compound & space group & case & theory & remark & result & experiment \\
\hline
hexagonal calcium palladium arsenide (CaPdAs) & P6$_3$/mmc & - & DFT (r2SCAN) & - & volume 21.3 Å³/atom & - \\
Ti2NbGa & F-43m & - & DFT (PBE) & - & volume 16.8 Å³/atom & - \\
trigonal rubidium magnesium vanadium chloride (RbMgVCl$_6$) & P312 & - & r²SCAN+U & - & volume 28.8 Å³/atom & - \\
hexagonal N$_4$NbSi$_2$ & P6$_3$/mmc & - & DFT (r2SCAN) & the magnetic order is undecided & largest atomic moment 0.39 μB; magnetisation 0.15 T; size of the spin polarisation at Fermi level 60 %; lead of parallel spins over the best other order 0.0 meV per magnetic atom & - \\
cubic Fe$_8$Co$_7$Cu intermetallic & Pm$\bar{3}$m & - & DFT (r2SCAN) & - & volume 11.5 Å³/atom & - \\
orthorhombic scandium nickel platinum phosphide (Sc$_2$NiPtP$_2$) & Pmn2$_1$ & - & DFT (r2SCAN) & - & density 7.57 g/cm³; energy above competing phases 15 meV/atom; cohesive energy 5.50 eV/atom; states at Fermi level 0.032 per eV per atom & - \\
hexagonal CaCdSn intermetallic & P$\bar{6}$2m & - & DFT (PBE) & - & volume 27.1 Å³/atom & - \\
cubic Ni$_3$Al$_7$ intermetallic & Im$\bar{3}$m & - & DFT (PBE) & - & formation energy -0.46 eV/atom & - \\
tetragonal thorium manganese aluminum germanide (ThMn$_2$AlGe) & P4/nmm & - & DFT (r2SCAN) & - & largest atomic moment 3.71 μB; magnetisation 0.00 T; size of the spin polarisation at Fermi level 0.0 %; lead of parallel spins over the best other order -71 meV per magnetic atom & - \\
monoclinic Br$_2$Cl$_4$TcV & C2 & - & r²SCAN+rVV10 & - & density 3.93 g/cm³; energy above competing phases -5 meV/atom; cohesive energy 3.68 eV/atom & - \\
monoclinic potassium chromium chloride (KCrCl$_3$) & Cc & - & r²SCAN+U & - & magnetic moment 0.00 μB/atom & - \\
SrCd2Sb2 & P-3m1 & - & hybrid DFT (HSE06) & - & calculated band gap 0.64 eV & - \\
VOF2 & P4mm & - & HSE06+D3 & - & calculated least direct gap 3.79 eV; density 3.20 g/cm³ & VOF2 (phase not stated): density = 3.396 g/cm³ (293 K, pycnometry) \\
RbLaTiO4 & P4/nmm & - & r²SCAN+rVV10 & - & density 5.45 g/cm³; energy above competing phases -13 meV/atom; cohesive energy 6.35 eV/atom & - \\
monoclinic AgI$_2$O$_6$ & P2$_1$ & - & r²SCAN+rVV10 & - & volume 14.7 Å³/atom & - \\
orthorhombic sodium tin vanadium oxide (NaSnVO$_4$) & Imma & - & DFT (r2SCAN) & - & volume 12.5 Å³/atom & - \\
CuAlI4 & I-4 & - & r²SCAN+rVV10 & - & formation energy -0.58 eV/atom & - \\
rhombohedral Li$_4$Sn intermetallic & R$\bar{3}$m & - & DFT (r2SCAN) & - & magnetic moment 0.05 μB/atom & - \\
orthorhombic CClNNi & Immm & - & DFT (r2SCAN) & - & formation energy -0.11 eV/atom & - \\
HfCo2Si2 & I4/mmm & (103) surface, no spin & DFT (r2SCAN) & - & surface energy 2.15 J/m2 & - \\
Au3AsSe3 & R3c & - & hybrid DFT (HSE06) & - & calculated least direct gap 1.91 eV & - \\
cubic C$_6$CoCs$_2$CuN$_6$ & Fm$\bar{3}$m & - & r²SCAN+rVV10 & - & magnetic moment 0.00 μB/atom & - \\
cubic sodium ruthenium vanadium oxide (Na$_2$RuVO$_6$) & Fm$\bar{3}$m & - & DFT (r2SCAN) & - & calculated band gap 0.00 eV & - \\
monoclinic rubidium sodium tin oxide (RbNa$_3$SnO$_3$) & P2$_1$ & - & hybrid DFT (HSE06) & - & calculated band gap 2.80 eV & - \\
orthorhombic sodium cobalt telluride (Na$_2$CoTe$_2$) & Ibam & - & r²SCAN+rVV10 & - & magnetic moment 0.00 μB/atom & - \\
tetragonal strontium iron nitride (Sr$_2$FeN$_2$) & I4/mmm & - & DFT (PBE) & - & density 4.61 g/cm³; energy above competing phases 125 meV/atom; cohesive energy 4.23 eV/atom; states at Fermi level 0.68 per eV per atom & - \\
Sc3CuAu2In3 & P-62m & - & DFT (r2SCAN) & - & shear modulus 57 GPa; Young's modulus 145 GPa & - \\
orthorhombic Hf$_3$WPt$_4$In$_2$ intermetallic & Cmmm & - & DFT (r2SCAN) & - & magnetic moment 0.00 μB/atom & - \\
tetragonal AsLi$_2$RbS$_4$ & I$\bar{4}$2m & - & r²SCAN+rVV10 & - & magnetic moment 0.00 μB/atom & - \\
rhombohedral lithium rhenium oxide (Li$_2$ReO$_3$) & R$\bar{3}$c & - & DFT (r2SCAN) & - & volume 8.8 Å³/atom & Li2ReO3 (R3c): volume = 8.79 Å³/atom (diffraction) \\
orthorhombic silver cobalt fluoride (AgCoF$_3$) & Imma & - & r²SCAN+U & - & volume 12.6 Å³/atom & - \\
monoclinic lithium iron nitride (LiFe$_2$N$_2$) & Cc & - & DFT (r2SCAN) & - & density 4.56 g/cm³; energy above competing phases 115 meV/atom; cohesive energy 4.29 eV/atom & - \\